Simulation summary

When monoclinic Mg2SnGeN4 (Pc) (+1.5% biaxial strain in the (100) plane, other dimensions held) is calculated with mBJ, the calculated energy band gap is 2.8 eV. We ran PBE0@PBE on monoclinic W4S7Se (Pm) (+1% uniaxial strain along [010]) and found that its calculated energy band gap is 2.0 eV. We ran DFT-PBE on trigonal InGaN2 (P3m1) (-1.2% uniaxial strain along [1-100]) (remark: doubtful: the gap is so narrow that the bands may be crossed or inverted) and found that its calculated energy band gap is 0.1 eV. Experiment gives In0.5Ga0.5N (alloy, wurtzite, P63mc) a band gap of 1.75 eV (film, 295 K, optical absorption). When monoclinic Mn2SeTe (P2/m) (+3% uniaxial strain along [001], other dimensions held) is calculated with DFT-HSE06, the calculated energy band gap is 1.1 eV. When Mn2SeTe (alloy, P63mc) is measured, the band gap is 2.7 eV (film, UV-visible optical transmission). We ran DFT-PBE on triclinic Te4Se5 (P1) (P1 order with 22% unlike pairs) (remark: doubtful: so small a gap may close between the k-points) and found that its calculated energy band gap is 0.0 eV. When defect chalcopyrite HgGa2S4 (I-4) (+0.5% biaxial strain in the (001) plane) is calculated with HSE06@PBE, the calculated energy band gap is 2.7 eV. As measured, unstrained HgGa2S4 (defect chalcopyrite, I-4) has a band gap of 2.84 eV (298 K). When orthorhombic In3GaSbBi3 (Pmm2) (+1% uniaxial strain along [100]) is calculated with DFT-PBEsol, the calculated energy band gap is 0.0 eV. When orthorhombic ZrTiO4 (Cmmm) (+1.5% uniaxial strain along [001]) is calculated with DFT-PBEsol, the calculated energy band gap is 2.0 eV. Experimentally, unstrained ZrTiO4 (alloy, Pbcn) has a band gap of 3.65 eV (diffuse reflectance at room temperature). We ran DFT-PBEsol on trigonal InGa2P3 (P3m1) (on the lattice of InGa2As3) and found that its calculated energy band gap is 0.3 eV. When orthorhombic Zr3SiO8 (Pmmm) is calculated with DFT (LDA), the calculated energy band gap is 1.3 eV. We ran DFT-PBE on monoclinic Ge3Si3N8 (Pm) (+0.5% uniaxial strain along [100]) and found that its calculated energy band gap is 3.1 eV. We ran DFT-PBE on orthorhombic Ta2WMo2 (Fmmm) (+1.6% uniaxial strain along [001]) and found that its calculated energy band gap is 0.0 eV. When WSnSe4 (Pmn21) (at 2 GPa) is calculated with DFT-r2SCAN, the calculated energy band gap is 0.0 eV. When cubic perovskite CaFeO3 (Pm-3m) is calculated with DFT-PBE, the calculated energy band gap is 0.0 eV. We ran HSE03 on pyrochlore Lu2Ti2O7 (Fd-3m) (at 2 GPa) and found that its calculated energy band gap is 4.0 eV. We ran DFT-HSE06 on a two-dimensional structure of Zr2S3Se and found that its calculated energy band gap is 1.7 eV. When hexagonal WSi2 (P6222) (+2.4% biaxial strain in the (0001) plane, other dimensions held) is calculated with HSEsol, the calculated energy band gap is 0.4 eV. As measured, WSi2 (hexagonal, P6222) has a band gap of 0.4 eV (film, resistivity vs temperature). We ran DFT-PBE on LiLaBi2O7 (I-4m2) (+3.6% shear strain between [100] and [001]) and found that its calculated energy band gap is 0.0 eV. When Ni4AuCuSn2 (Amm2) (+1% uniaxial strain along [100], other dimensions held) is calculated with DFT-PBE, the calculated energy band gap is 0.0 eV. When tetragonal Cu2GePSb (P4mm) is calculated with WC, the calculated energy band gap is 0.0 eV. We ran DFT (LDA) on orthorhombic In2SiO5 (Pnma) and found that its calculated energy band gap is 2.0 eV. When orthorhombic Sb2Se3 (Pnma) is calculated with HSE06@PBE, the calculated energy band gap is 1.2 eV. In experiments on it, the band gap is 1.2 eV (orthorhombic). We ran DFT-PBEsol on orthorhombic Ti3MoSi8 (C222) (+1% biaxial strain in the (001) plane) and found that its calculated energy band gap is 0.0 eV. When trigonal ScGe2SbTe5 (P3m1) (+1% uniaxial strain along [11-20]) is calculated with DFT (LDA) (remark: doubtful: the k-points may have missed a band edge, or a crossing of bands), the calculated energy band gap is 0.4 eV. We ran HSE06@PBE on defect chalcopyrite CdGa2Te4 (+1% biaxial strain in the (100) plane) and found that its calculated energy band gap is 1.7 eV. We ran DFT-PBEsol on monoclinic Rb2MoO4 (+2.25% uniaxial strain along [100]) and found that its calculated energy band gap is 4.4 eV. When Fe2Co3Ni3 (P-4m2) is calculated with DFT-PBE, the calculated energy band gap is 0.0 eV. We ran DFT-r2SCAN on Sr2MgGe2O7 (P-421m) (+1% uniaxial strain along [001]) and found that its calculated energy band gap is 4.3 eV. When cubic Al4MgZnO8 (F-43m) (-1% biaxial strain in the (111) plane) is calculated with DFT-PBE, the calculated energy band gap is 4.4 eV. When orthorhombic Mo3ReSe8 (Pmm2) is calculated with SCAN, the calculated energy band gap is 0.0 eV. We ran DFT-PBE on SnSiO4 (P2) (+1.5% uniaxial strain along [010]) and found that its calculated energy band gap is 2.8 eV. We ran PBE+rVV10L on tetragonal KLaTi2O6 (I-42m) (-1.5% biaxial strain in the (001) plane) and found that its calculated energy band gap is 2.1 eV.